At the GGA-PBEsol level, Nb1 O6 Pb2 Zr1 (P4mm, no. 99) shows a density of states within about 0.2 eV of the Fermi energy of 0.278 states/eV per atom and an energy per atom referenced to the Fm-3m structure of -3.43 meV atom⁻¹.

According to r²SCAN, O6 Sr2 Ta1 Ti1 (P4/mmm, no. 123) (applied [110]–[001] shear of +2.25%) has a density of states within about 0.2 eV of the Fermi energy of 0.212 states/eV per atom, an E(ε) − E(0) of 1.794 meV atom⁻¹ and a shear stress of 2.048 GPa.

At the GGA-PBE level, CoFeNi2 (P4mm) (+1% uniaxial strain along [001]) shows a density of states within about 0.2 eV of the Fermi energy of 0.997 states/eV per atom, an avg. Fermi velocity vF of 2.882 10⁵ m/s, a spin polarization P close to the Fermi level of -65.35 %, a highest spin moment of any atom of 2.616 μ_B, an E(ε) − E(0) of 0.506 meV atom⁻¹ and an axial stress under uniaxial loading (tensile positive) of 1.702 GPa.

At the GGA-PBE level, Cu5 Ni1 Sn2 (Pm, no. 6) (ε_[001] = +0.8%, uniaxial) shows a density of states within about 0.2 eV of the Fermi energy of 0.349 states/eV per atom.

In the lab, Fe3Pt (Pm-3m) shows an ordered moment of 2.7 μB (for Fe). According to GGA-PBE, L12 Fe3Pt (Pm-3m) has a density of states within about 0.2 eV of the Fermi energy of 1.140 states/eV per atom, an avg. Fermi velocity vF of 3.185 10⁵ m/s, a spin polarization P close to the Fermi level of -37.42 % and a highest spin moment of any atom of 2.620 μ_B.

At the LAK level, Mo1 N1 W1 (P2/m, no. 10) (applied [010]–[100] shear of +3%) shows a density of states within about 0.2 eV of the Fermi energy of 0.525 states/eV per atom.

According to r²SCAN, MoCoSi (F-43m) has a density of states within about 0.2 eV of the Fermi energy of 0.997 states/eV per atom, an avg. Fermi velocity vF of 1.997 10⁵ m/s, a spin polarization P close to the Fermi level of 84.84 % and a highest spin moment of any atom of 0.490 μ_B.

According to GGA-PBE, Co2 Mn1 Pb2 Ru1 (P-3m1, no. 164) (ε_[1-100] = +1.5%, uniaxial) has a density of states within about 0.2 eV of the Fermi energy of 0.595 states/eV per atom, a spin polarization P close to the Fermi level of 13.19 %, a highest spin moment of any atom of 3.493 μ_B, an E(ε) − E(0) of 1.314 meV atom⁻¹ and an axial stress under uniaxial loading (tensile positive) of 1.806 GPa.